- CdHg2Te3 (C222): DFT (PBEsol) (remark: doubtful: it includes the strain energy of another functional's geometry) E_form -0.20 eV atom⁻¹
- Pt4SiPb3 (Pm): PET-MAD-S 1.6 (machine-learned potential) (remark: doubtful: it relaxed to a cell whose proportions differ from the given one's by over 8%) wavenumber of the lowest-lying optical phonon at the Brillouin zone centre (negative if imaginary) 30.99 cm⁻¹
- TaSnSe4 (P-6m2): r2SCAN+rVV10 atomic volume 23.9 Å^3/atom
- YLuAl2O6 (I-42m): DFT (PBEsol) calculated minimum direct band gap 3.750 eV
- LiAuO (Fddd): DFT (PBE) calculated energy gap 0.71 eV
- ordered Rb0.25Cs0.75Br0.25I0.25Cl0.5 (P4/mmm): PET-OMat-S (machine-learned potential) bulk modulus B0 10 GPa
- ordered In0.25Ga0.75P0.75As0.25 (Cm): DFT (PBEsol) me* 0.08 m_e
- bcc vanadium, at 5 GPa: PW91 density of states within about 0.2 eV of the Fermi energy 1.745 states/eV per atom, average vF 4.017 10⁵ m/s, direction-averaged ωp 8.342 eV, product of resistivity and electron mean free path, averaged over directions 3.384 10⁻¹⁶ Ω m² [experiment: V (Im-3m) at ambient pressure: plasma energy 4.9 eV (295 K, Drude fit)]
- ordered AlSe0.5S0.5 (P-6m2), +2.4% biaxial strain parallel to (0001): PBE+D3(BJ) atomic volume 23.7 Å^3/atom
- Co3In2Te2 (R-3m), FM state: DFT (PBEsol) a-axis length 5.390 angstrom, c lattice constant 15.19 angstrom, density ρ 8.625 g/cm³, average distance from each atom to its closest neighbor 2.540 angstrom
- platinum (Fm-3m): PET-OMAD-S (machine-learned potential) arithmetic mean of the Voigt and Reuss shear moduli 39.67 GPa, aggregate Young's modulus Y (VRH) 113.3 GPa, elastic stiffness c11 296.9 GPa, elastic stiffness c12 246.9 GPa, elastic stiffness c44 54.09 GPa, isotropic Poisson ratio (VRH) 0.428 [experiment: shear modulus 60.8 GPa (293 K), Young's modulus 168 GPa (293 K), C11 347 GPa (fcc), C12 251 GPa (fcc), C44 76.5 GPa (fcc), Poisson's ratio 0.377]
- Ti4CN (I-4m2), uniaxially strained by -1% along [100]: PET-MAD-S 1.6 (machine-learned potential) atomic volume 12.9 Å^3/atom
- Fe2Co6NiSi3 (I4/mmm): DFT (PBE) density of states within about 0.4 eV of the Fermi energy 0.827 states/eV per atom, spin polarization near EF -44.17 %, largest local spin magnetic moment μ_spin 2.732 Bohr magnetons
- AlSb (R-3m): SCAN calculated energy gap 0.00 eV [experiment: AlSb (phase not stated): band gap 1.6 eV (indirect, approximate absorption edge, optical absorption)]
- titanium orthosilicate (P2), uniaxially strained by +2.25% along [010], zero transverse strain: r2SCAN meta-GGA average distance from each atom to its closest neighbor 1.673 angstrom, min. Ti–1NN distance 1.804 angstrom, longest Ti–neighbour distance in the first coordination sphere 1.823 angstrom
- Al2CoNi (P4/mmm): rSCAN density of states within about 0.2 eV of the Fermi energy 0.329 states/eV per atom, spin polarization near EF 26.49 %, largest local spin magnetic moment μ_spin 0.719 Bohr magnetons
- GaAl2P2As (Imm2): DFT (PBE) wavenumber of the lowest-lying optical phonon at the Brillouin zone centre (negative if imaginary) 100.3 cm⁻¹
- Sr3CrN3 (P63/m), +3% uniaxial strain along [0001]: DFT (PBE) a-axis length 7.742 angstrom, c lattice constant 5.410 angstrom, density ρ 4.221 g/cm³, average distance from each atom to its closest neighbor 2.147 angstrom, min. N–1NN distance 1.728 angstrom, longest N–neighbour distance in the first coordination sphere 1.728 angstrom [experiment: unstrained Sr3CrN3 (P63/m): a = 7.724, c = 5.249 Å (single crystal, single-crystal X-ray diffraction)]
- Sc2GeSiO7 (Cm): r2SCAN meta-GGA static dielectric constant κ 10.7
- HfZr5N6 (P2/m): DFT (PBEsol) E_form -1.93 eV atom⁻¹
- B2NAs (P-6m2): PBE0 calculated energy gap 0.00 eV
- Ba3CaMg2B3O9F3 (R3): DFT (PBE) E_form -2.98 eV atom⁻¹
- YCoGa5 (P4/mmm), +3% biaxial strain in the (001) plane: DFT (PBE) atomic volume 18.2 Å^3/atom
- ordered ZnS0.5Te0.5 (P-4m2), -3% biaxial strain parallel to (001): DFT (PBEsol) E_strained − E_unstrained 11.97 meV per atom, average in-plane stress (σxx + σyy)/2 (tensile > 0) -2.631 GPa